Formula	Symmetry	expt.	Functional	Remark	Result
cotunnite-type stannous chloride	Pnma	a = 7.793, b = 4.43, c = 9.207 Å (diffraction, on the paper's own axes)	AM05	it relaxed far from the starting structure	lattice constant a 7.981 Å; lattice constant b 4.175 Å; lattice constant c 16.208 Å
γ-Ag2WO4	Fd-3m	a = 9.335 Å (powder X-ray diffraction)	PBE	-	lattice constant a 9.484 Å
CeCoIn5	P4/mmm	a = 4.62, c = 7.56 Å (powder X-ray diffraction)	LDA	-	lattice constant a 4.506 Å; lattice constant c 7.342 Å
zinc chromite	Fd-3m	a = 8.327 Å (spinel, X-ray diffraction)	r²SCAN	-	lattice constant a 8.316 Å